[DFT-PBEsol] Au1 In1 Sn2 (space group I4/mmm): formation energy from the elements = 0.00 eV per atom
[RPA@r2SCAN] aluminum monotelluride (space group F4̄3m): formation energy from the elements = 0.06 eV per atom
[PET-OMAD-S (machine-learned potential)] WRuRhPt (space group Pmmm): formation energy from the elements = -0.20 eV per atom
[DFT-r2SCAN] Ag1 Au1 Ba2 O4 (space group C2/m): formation energy from the elements = -1.57 eV per atom
[DFT (LDA)] Al1 Cu2 Ni1 (space group Pmm2): formation energy from the elements = -0.27 eV per atom
[DFT-r2SCAN] yttrium niobate (space group P2/c): formation energy from the elements = -3.47 eV per atom
[DFT (LDA)] β-diniobium nitride (remark: doubtful: it includes the strain energy of another functional's geometry): formation energy from the elements = -1.36 eV per atom [lab value: formation enthalpy -255.6 kJ/mol (298.15 K, combustion bomb calorimetry)]
[DFT-PBEsol] HfZr2Se3Te3 (space group Cm) (remark: doubtful: it includes the strain energy of another functional's geometry): formation energy from the elements = -1.09 eV per atom
[r2SCAN+rVV10] Hf1 Pt1 S6 Ti1 (space group P3m1): formation energy from the elements = -1.32 eV per atom
[DFT-PBEsol] Ba2SrAu (space group P4/mmm): formation energy from the elements = -0.35 eV per atom
[rVV10] silicon tetrachloride (space group I4̄2m): formation energy from the elements = -1.39 eV per atom
[DFT-HSE06] TiTaGe (space group I4/mmm) (remark: doubtful: it includes the strain energy of another functional's geometry): formation energy from the elements = -0.54 eV per atom
[DFT (LDA)] Ir1 W3 (space group Pm3̄n): formation energy from the elements = -0.03 eV per atom
[DFT-r2SCAN] sodium gallium hydride (space group F4̄3m): formation energy from the elements = -0.09 eV per atom
[DFT-r2SCAN] Ga3 Ti2 Zn1 (space group R3̄m): formation energy from the elements = -0.37 eV per atom
[DFT (LDA)] N4 O2 Ti3 Zr1 (space group Cm) (remark: doubtful: it includes the strain energy of another functional's geometry): formation energy from the elements = -2.34 eV per atom